Calculated properties

## HgO (P3221, #154), +1.5% biaxial strain parallel to (11-20)
rVV10 results
remark: without LO-TO splitting
highest-frequency Γ mode without LO–TO splitting: 518 1/cm

## NaCuF6 (R-3m, #166), at p = 1.5 GPa
HSE06 results
remark: without LO-TO splitting
highest-frequency Γ mode without LO–TO splitting: 687 1/cm

## MgLu3O (Pm-3m, #221), +3% (111) biaxial strain, out-of-plane dimension fixed
HSE06 results
remark: without LO-TO splitting
highest-frequency Γ mode without LO–TO splitting: 299 1/cm

## Ir2Ni (P-3m1, #164)
r2SCAN results
remark: without LO-TO splitting
highest-frequency Γ mode without LO–TO splitting: 264 1/cm

## RbMnSe2 (I-4m2, #119)
HSE06 results
remark: without LO-TO splitting
highest-frequency Γ mode without LO–TO splitting: 241 1/cm

## HfZr3Pd2 (P4mm), at 4 GPa
HSE06 results
remark: without LO-TO splitting
highest-frequency Γ mode without LO–TO splitting: 241 1/cm

## CrB4 (Immm, #71), -0.8% biaxial strain parallel to (001)
r2SCAN results
remark: without LO-TO splitting
highest-frequency Γ mode without LO–TO splitting: 967 1/cm

## BiGeSbSe4 (R3m)
rVV10 results
remark: without LO-TO splitting
highest-frequency Γ mode without LO–TO splitting: 193 1/cm

## Ca4AgAs (P2/m, #10)
r²SCAN+D3(BJ) results
remark: without LO-TO splitting
highest-frequency Γ mode without LO–TO splitting: 200 1/cm

## GaAl2P3 (Imm2, #44), under uniaxial strain of -1% in the [100] direction
r2SCAN results
remark: without LO-TO splitting
highest-frequency Γ mode without LO–TO splitting: 449 1/cm

## Ca3Y (Pm-3m, #221)
rev-vdW-DF2 results
remark: without LO-TO splitting
highest-frequency Γ mode without LO–TO splitting: 181 1/cm

## Ti3PbB (Pm-3m, #221), in the unit cell of Ti3GaB
PBEsol results
remark: without LO-TO splitting
highest-frequency Γ mode without LO–TO splitting: 728 1/cm

## InAlSb2 (P-4m2, #115), -1.6% biaxial strain parallel to (001)
HSE06 results
remark: without LO-TO splitting
highest-frequency Γ mode without LO–TO splitting: 335 1/cm

## ScAu4 (I4/m), +2.4% uniaxial strain along [110]
r2SCAN results
remark: without LO-TO splitting
highest-frequency Γ mode without LO–TO splitting: 216 1/cm

## La2NiCu (Amm2, #38)
r2SCAN results
remark: without LO-TO splitting
highest-frequency Γ mode without LO–TO splitting: 141 1/cm

## Cu2ZnSiS2Se2 (Fmm2, #42), -3% (001) biaxial strain, out-of-plane dimension fixed
HSE06 results
remark: without LO-TO splitting
highest-frequency Γ mode without LO–TO splitting: 510 1/cm

## InVO4-V, +3% (001) biaxial strain, out-of-plane dimension fixed
r2SCAN results
remark: without LO-TO splitting
highest-frequency Γ mode without LO–TO splitting: 781 1/cm
observed: unstrained InVO4 (Cmcm): highest zone-centre phonon 918 cm⁻¹ (Raman)

## PbWF6 (R-3)
vdW-DF results
remark: without LO-TO splitting
highest-frequency Γ mode without LO–TO splitting: 531 1/cm

## SnGeP2 (I-42d, #122)
SevenNet-l3i5 (machine-learned potential) results
remark: doubtful: it relaxed to a cell whose proportions differ from the given one's by over 8%; without LO-TO splitting
highest-frequency Γ mode without LO–TO splitting: 325 1/cm

## ZrFeRhGa (F-43m), +0.75% biaxial strain in the (001) plane
HSE06 results
remark: without LO-TO splitting
highest-frequency Γ mode without LO–TO splitting: 252 1/cm

## Ca3LaFe4C4 (I4mm, #107), -1.5% (100) biaxial strain, out-of-plane dimension fixed
SevenNet-0 (machine-learned potential) results
remark: without LO-TO splitting
highest-frequency Γ mode without LO–TO splitting: 476 1/cm

## SnSi3 (Imm2, #44), under uniaxial strain of +0.8% in the [001] direction
PBEsol results
remark: without LO-TO splitting
highest-frequency Γ mode without LO–TO splitting: 459 1/cm

## CdLa2N2 (I4/mmm, #139)
PET-MAD-S 1.6 (machine-learned potential) results
remark: doubtful: it relaxed to a cell whose proportions differ from the given one's by over 8%; without LO-TO splitting
highest-frequency Γ mode without LO–TO splitting: 356 1/cm

## Ag3CuCl4 (I-42m, #121)
r2SCAN results
remark: without LO-TO splitting
highest-frequency Γ mode without LO–TO splitting: 233 1/cm